A neutral Se vacancy in KFeSe2 (C2/c) (32-atom cell) was studied in PBE, where its net spin moment of the cell equals 0.000 μB and its largest spin moment on one atom equals 3.065 μB.
Within PBE, the neutral V_N defect (next to 5 Ta) in ordered Ta0.5Nb0.5N (Pm) (24 atoms/cell) is found to have a mean outward shift of the defect site's first shell of neighbours of -0.009 Å and a largest shift of a host atom of 0.092 Å.
Within PBEsol, the neutral V_Ge defect (next to 2 Ge, 4 Si, 4 Ti and 2 W) in WTiSiGe (Pmm2) (32 atoms per supercell, pure elements as reference) is found to have a defect formation energy of 2.35 eV.
The neutral Te_Bi defect in a sheet of BiSbTe3 (35 atoms per supercell, pure elements as reference) was studied in r2SCAN+D3(BJ) (remark: doubtful: it includes the strain energy of another functional's geometry), where its defect formation energy equals 1.56 eV.
Within PBEsol, HfBiZn (P4/mmm) is found to have a volume of 21.9 Å³ per atom.
TaNbO5 (Pmn21) was studied in HSE06, where its calculated smallest direct gap equals 4.287 eV.
Within HSE06, the (100) face of ordered NaCl0.2Br0.8 (I4/mmm) (d_slab = 8.4 Å) is found to have a calculated band gap of 4.78 eV.
Within PBEsol, the (100) face of ordered TiSe0.5S0.5 (Imm2) (d_slab = 8.2 Å) is found to have a calculated band gap of 0.00 eV.
The (11-20) face of ferroelectric LiNbO3 (d_slab = 7.8 Å) was studied in HSE06@PBE, where its ionization potential equals 8.33 eV.
Within PBE, CoAg (R-3m) is found to have a net moment of 0.88 μB per atom.
The (110) face of HfSiTe4 (Cmc21) (d_slab = 7.6 Å) was studied in PBE, where its calculated band gap equals 0.44 eV.
Experiment gives the (10-10) surface of GaN (P63mc) an electron affinity of 4.06 eV ((10-10) face, scanning tunnelling spectroscopy in vacuum). The (10-10) face of α-GaN (d_slab = 11.0 Å) was studied in r2SCAN+D4, where its electron affinity equals 3.91 eV.